{"formula": "HfSiO4 in non-crystalline form", "case": "reaction Hf-O + H2 → Hf-H + H-O of one molecule with one Hf-O bond, search over bonds of this kind, lowest result", "xc": "r2SCAN+rVV10", "remark": "barely checked against measurements; a learned potential made the glass; probably about 0.2 eV too low, to judge by coupled cluster on molecules; the search is unsure in glasses with a metal; the attacked bond doesn't fully break", "transition-state energy (relative to the free gas and the empty glass) [eV]": 0.95}
{"formula": "C adatom layer on the Si-terminated (112) face of tetragonal-phase WSi2", "case": "surface cell area 1.24 nm²", "xc": "rev-vdW-DF2", "remark": "not checked against measurements; the surface itself rearranges; lies above a mixture of thinner and denser layers in rev-vdW-DF2", "mean formation energy per adsorbate (4.8 per nm², against CH4(g) and H2(g)) [eV]": 2.21, "mean formation energy per adsorbate (7.2 per nm², against CH4(g) and H2(g)) [eV]": 2.24}
{"formula": "elementary step PH2* + * → PH* + H* on NiSi2(111) with Si termination", "xc": "harmonic transition-state theory on r2SCAN+rVV10//rev-vdW-DF2", "remark": "the same calculation in rev-vdW-DF2 missed its lab check on barriers", "log10 of the forward rate constant in s⁻¹ (200 °C)": 3.3, "log10 of the forward rate constant in s⁻¹ (300 °C)": 4.8, "log10 of the forward rate constant in s⁻¹ (400 °C)": 5.9, "log10 of the backward rate constant in s⁻¹ (300 °C, per site at unit coverages)": 3.8}
{"formula": "clean W(100)", "case": "one impact of a neutral 8 eV He atom, incident along the normal, on a line that passes 1.21 Å from W at the top and 1.58 Å from W at the top, slab at 0 K", "xc": "r2SCAN molecular dynamics", "remark": "not checked against measurements; one trajectory, not a mean", "kinetic energy of the reflected He [eV]": 7.03, "share of its energy that the reflected He keeps [%]": 87.8, "exit angle of the reflected He (from the normal) [degrees]": 34, "scattering angle of the reflected He (from its incident direction) [degrees]": 146}
{"formula": "normal O site near the interface of an amorphous Al2O3 film on amorphous InGaZn4O7", "case": "2.1 Å into the amorphous Al2O3 from interface 2, total charge +1, reaction: O-H → H on another O, sought towards the channel's middle", "xc": "r2SCAN + transition-state theory with a kT/h prefactor", "remark": "one path at one site in one model; the products have a lower arrangement; not checked against measurements", "log10 of the zero-point-corrected reverse rate per second (at 125 °C)": 5.2, "log10 of the zero-point-corrected reverse rate per second (at 400 °C)": 8.6}
{"formula": "4H-SiC(0001) covered with H", "case": "reaction H* + H* → H2(g) (recombinative desorption) at two neighbouring top atoms (Si-H and Si-H), 0.98 nm² surface cell", "xc": "ωB97M-V//r2SCAN+rVV10", "remark": "r2SCAN+rVV10 missed its lab check on barriers; a spin crossing wasn't calculated", "activation barrier [eV]": 3.63, "overall barrier (largest rise from any state to a later one, desorption included) [eV]": 3.65}
{"formula": "polar o-HfO2 with 3.12% of the cations replaced by Mg and 1.56% of the O sites left vacant as compensation", "case": "biaxially strained (-2%) (001) film, one Hf31MgO63 special quasi-random supercell, monodomain state, direction 1 the long axis and direction 3 the polar axis, with P measured from fluorite", "xc": "DFT-PBEsol", "remark": "not checked against measurements", "elastic constant C44 [GPa]": 88, "elastic constant C55 [GPa]": 95, "elastic constant C66 [GPa]": 138}
{"formula": "the aqueous oxidation of the Ge-Ge bond of Ge(GeH3)F2-GeH3 (a cluster model of germanium) by H2O2", "case": "3 further explicit waters, etchant at 1 mol/L, multistep oxidation", "xc": "ωB97M-V/SMD//B3LYP-D4", "remark": "this method missed its lab check; ωB97M-V's barriers for Ge and SiGe are far above those from measured etch rates", "gas-phase electronic part of the Gibbs energy barrier at 25 °C [kJ/mol]": 10.1, "continuum solvation part of the Gibbs energy barrier at 25 °C [kJ/mol]": 50.0, "zero-point part of the Gibbs energy barrier at 25 °C [kJ/mol]": 2.2, "thermal enthalpy part of the Gibbs energy barrier at 25 °C [kJ/mol]": -1.2, "entropic (-TΔS) part of the Gibbs energy barrier at 25 °C [kJ/mol]": 57.7}
{"formula": "ordered Hf0.5Zr0.5O2", "sg": "P-1, triclinic", "case": "In at the Hf position, alloy with ordered site occupancies", "xc": "DFT-r2SCAN", "Bader charge of the In atom (defect charge +1) [e]": 2.03, "Bader charge of the In atom (defect charge -1) [e]": 2.03}
{"formula": "one V atom on free-standing monolayer 1H-MoSe2 with one Se vacancy in the upper face", "xc": "RPBE on r2SCAN+rVV10 geometries", "remark": "the same calculation in r2SCAN+rVV10 missed its lab check", "binding energy (at its deepest site, against the free atom, positive if bound) [eV]": 3.61, "energy relative to the free atom (at the transition state for passing through) [eV]": -1.12, "energy relative to an adatom on the pristine sheet (at its deepest site) [eV]": -2.06, "energy relative to an adatom on the pristine sheet (at the transition state for passing through) [eV]": 0.44}
{"formula": "WOCl4", "sg": "I4, tetragonal", "observed": "volume 23.94 Å³/atom (diffraction)", "xc": "rev-vdW-DF2", "remark": "has imaginary modes", "volume [Å³/atom]": 23.7}
{"formula": "fragmentation of gaseous C2F3Br⁺ to C2F3⁺ and a neutral Br atom", "case": "parent molecule: bromotrifluoroethylene", "xc": "ωB97M-V//ωB97X-D3(BJ)", "remark": "not checked against measurements; a ground state's spin is unsure", "dissociation energy at 0 K [eV]": 3.95}
{"formula": "gas-phase dissociation HfF3(NMe2) → HfF3 + NMe2", "xc": "r2SCAN-D4//ωB97X-D3(BJ)", "remark": "not checked against measurements", "bond dissociation energy at 0 K [eV]": 3.90}
{"formula": "Ta", "sg": "Im-3m, cubic", "case": "fully relaxed (110)[001] shear deformation", "xc": "DFT-r2SCAN", "remark": "past the first instability in r2SCAN", "distance between the Ta-Ta neighbours that the load stretches most (at 17.5% shear strain) [Å]": 3.122, "distance between the Ta-Ta neighbours that the load stretches most (at 21% shear strain) [Å]": 3.190, "distance between the Ta-Ta neighbours that the load stretches most (at 24.5% shear strain) [Å]": 3.258, "distance between the Ta-Ta neighbours that the load stretches most (at 28% shear strain) [Å]": 3.325, "distance between the Ta-Ta neighbours that the load stretches most (at 31.5% shear strain) [Å]": 3.392, "distance between the Ta-Ta neighbours that the load stretches most (at 35% shear strain) [Å]": 3.461}
{"formula": "non-crystalline Ta2O5 with 4.7 surface OH groups per square nanometer", "case": "reaction Ru(tmm)(CO)3 → Ru(tmm)(CO)2* + CO (Ru(tmm)(CO)3 = tricarbonyl(trimethylenemethane)ruthenium) at a full inhibitor layer of aniline (bound by aniline + OH* → C6H6N* + H2O; 3.9 per nm²), surface cell area 1.27 nm², p = 10 Pa", "xc": "transition-state theory on r2SCAN+rVV10", "remark": "not checked against measurements; from a constrained structure, not a true saddle; one patch of a glass that a learned potential made; the slab has a lower form; with estimated vibrations", "log10 of the prefactor of the reaction from the adsorbed state in s⁻¹ (250 °C)": 12.8, "log10 of the rate constant of the reaction from the adsorbed state in s⁻¹ (250 °C)": -26.1}
{"formula": "bixbyite In2O3", "case": "Ca at the In position, lowest-energy configuration for each charge state", "xc": "DD-r2SCAN", "remark": "not checked against measurements", "lowest principal value of the elastic dipole (positive if it expands the crystal) (charge -1, Fermi level at the valence band top) [eV]": 5.9, "middle principal value of the elastic dipole (positive if it expands the crystal) (charge -1, Fermi level at the valence band top) [eV]": 6.8, "highest principal value of the elastic dipole (positive if it expands the crystal) (charge -1, Fermi level at the valence band top) [eV]": 6.8}